{"formula": "TiNi3Al6", "sg": "Amm2", "xc": "PBEsol", "electronic DOS in a window of about ±0.4 eV centered on the Fermi energy [states/eV per atom]": 0.497}
{"formula": "Pb₂S₃Sn", "sg": "Pmmn, No. 59", "xc": "HSE06", "mean atomic volume [A^3/atom]": 27}
{"formula": "Au₄PdSc", "sg": "C2/m, No. 12", "xc": "PBEsol", "mean atomic volume [A^3/atom]": 17}
{"formula": "IrLi₄O₄", "sg": "I4/m, No. 87", "xc": "PBEsol", "remark": "not the ground state; doubtful", "electron effective mass [m₀]": 3.54}
{"formula": "F₆MgMnTl₂", "sg": "Fm-3m, No. 225", "case": "O on the F site, 1 in 18", "xc": "PBEsol", "net spin magnetisation per cell [μ_B]": 14, "highest spin magnetic moment among all atomic sites [μ_B]": 4.340}
{"formula": "BaPd2Al", "sg": "R-3m", "case": "neutral Pd vacancy, 52-atom cell", "xc": "HSE06", "electronic DOS in a window of about ±0.4 eV centered on the Fermi energy [states/eV per atom]": 0.411}
{"formula": "Mo₃Ru₄W", "sg": "P-6m2, No. 187", "case": "(11-20) facet, 4.1 Å film", "xc": "HSE06", "calculated band gap [eV]": 0.0}
{"formula": "A15 IrNb₃", "case": "Bi on the Nb site, 1 in 24", "xc": "r2SCAN", "substitution energy [eV]": 2.0}
{"formula": "GeHfSiTa₃", "sg": "C2, No. 5", "xc": "PBEsol", "electronic DOS in a window of about ±0.4 eV centered on the Fermi energy [states/eV per atom]": 0.563, "formation energy referenced to the Fmm2 phases of HfTa₃Si₂ and HfTa₃Ge₂ [meV/atom]": 4.980}
{"formula": "Rb₃S₂Se₂Ta", "sg": "Fmm2, No. 42", "xc": "DD-r2SCANH", "calculated band gap [eV]": 4.3}
{"formula": "AgCu2", "case": "(11-20) film, about 8 Å thick ({211} on the underlying cubic axes), with Al for the outermost Ag", "xc": "r2SCAN", "remark": "doubtful", "work function Φ [eV]": 4.4}
{"formula": "Pd2AuBi4", "sg": "R-3m", "case": "(10-11) surface, 7.8 Å film", "xc": "mBEEF", "remark": "doubtful: it includes the strain energy of another functional's geometry", "surface formation energy [J m⁻²]": 0.4}
{"formula": "IrOTi₃", "sg": "I4/mcm, No. 140", "case": "neutral Ti monovacancy (14-fold site), 30-atom cell, from the pure elements", "xc": "PBEsol", "defect formation energy [eV]": 2.2}
{"formula": "GaLaNi₂", "case": "(10-10) surface slab, about 11 Å thick (on the ordered crystal's own axes)", "xc": "r2SCAN", "calculated band gap [eV]": 0.0}
{"formula": "Al₄As₃Sb", "sg": "Pm, No. 6", "xc": "r2SCAN", "mean atomic volume [A^3/atom]": 24}
{"formula": "BaBi₂Mn₂", "sg": "I4/mmm, No. 139", "case": "Sb on the Bi site, 1 in 10", "xc": "LDA", "remark": "not the ground state", "electronic DOS in a window of about ±0.4 eV centered on the Fermi energy [states/eV per atom]": 0.871, "DOS spin polarization near EF [%]": -44.79, "net spin magnetisation per cell [μ_B]": 41.75, "highest spin magnetic moment among all atomic sites [μ_B]": 4.019}
{"formula": "Mg₃O₈Sc₂Si", "sg": "Cm, No. 8", "xc": "TPSS", "calculated band gap [eV]": 4.0}
{"formula": "wurtzite cadmium(II) telluride", "case": "vanadium on the Cd site, 1 in 18", "xc": "HSE06", "remark": "doubtful", "calculated width of the largest electronic gap close to EF [eV]": 1.044, "calculated E_gap (HOMO-LUMO) [eV]": 1.044, "experimental value": "CdTe (P63mc): band gap 1.47 eV (film, UV-Vis absorption)"}
{"formula": "GaLaNPd", "sg": "P4/nmm, No. 129", "case": "neutral Pd monovacancy, 32-atom cell, from the pure elements", "xc": "HSE06", "remark": "doubtful: it includes the strain energy of another functional's geometry", "defect formation energy [eV]": 2.3}
{"formula": "Co₃Fe₅Ta₈V₈", "sg": "P422, No. 89", "xc": "r2SCAN", "formation energy [eV/atom]": 0.1}
{"formula": "gray tin (elemental tin)", "case": "substitutional Zn, 1 in 32", "xc": "PBEsol", "remark": "doubtful", "electronic DOS in a window of about ±0.4 eV centered on the Fermi energy [states/eV per atom]": 0.279}
{"formula": "magnesium methanide (Mg₂C)", "sg": "Fm-3m, No. 225", "xc": "SCAN", "remark": "doubtful: it includes the strain energy of another functional's geometry", "formation energy [eV/atom]": 0.1}
{"formula": "C₂MoV", "sg": "P-3m1, No. 164", "xc": "r2SCAN", "mean atomic volume [A^3/atom]": 10}
{"formula": "Sc3Rh2Pt", "sg": "P4/mmm", "xc": "HSE06", "remark": "doubtful", "electronic DOS in a window of about ±0.2 eV centered on the Fermi energy [states/eV per atom]": 0.408}
{"formula": "HfTiNi2", "sg": "R-3m", "case": "(11-20) surface, 4.1 Å film", "xc": "HSEsol", "remark": "doubtful: it includes the strain energy of another functional's geometry", "surface formation energy [J m⁻²]": 2.1}
{"formula": "In₆Y", "sg": "P4/nbm, No. 125", "case": "(101) facet, 7.7 Å film", "xc": "HISS", "remark": "doubtful: it includes the strain energy of another functional's geometry", "surface formation energy [J m⁻²]": 0.6}
{"formula": "Ge₂Sb₄Se₃Te₅", "sg": "R3m, No. 160", "xc": "r2SCAN+rVV10", "compression modulus [GPa]": 35}
{"formula": "A15 SbV₃", "case": "In on the Sb site, 1 in 8", "xc": "r2SCAN", "lattice parameter a [Å]": 4.911, "average of the 12 shortest interatomic distances from the doping site [Å]": 2.761, "ΔV/V (per-atom volumes) [%]": 0.366}
{"formula": "WMo8", "sg": "I4/mmm", "case": "neutral Mo vacancy (next to 8 Mo), 27-atom cell", "xc": "r2SCAN", "remark": "doubtful", "electronic DOS in a window of about ±0.4 eV centered on the Fermi energy [states/eV per atom]": 0.629}
{"formula": "molybdenum(IV) telluride (MoTe₂)", "sg": "P-6m2, No. 187", "case": "ultrathin sheet, 2 layers", "xc": "LAK", "remark": "doubtful", "hole effective mass (harmonic mean over directions) [m₀]": 0.621}
{"formula": "F₆PdRb", "sg": "R-3m, No. 166", "case": "(11-20) facet, 7.7 Å film", "xc": "HSE06", "remark": "doubtful: the cells may be in different spin or electronic states, so their differences needn't come from the stated change", "electronic DOS in a window of about ±0.2 eV centered on the Fermi energy [states/eV per atom]": 0.438}
{"formula": "BaH2Sn2O4", "sg": "P21/m", "xc": "r2SCAN", "lattice parameter a [Å]": 7.243, "lattice constant b [Å]": 5.776, "unit-cell edge length c [Å]": 7.610}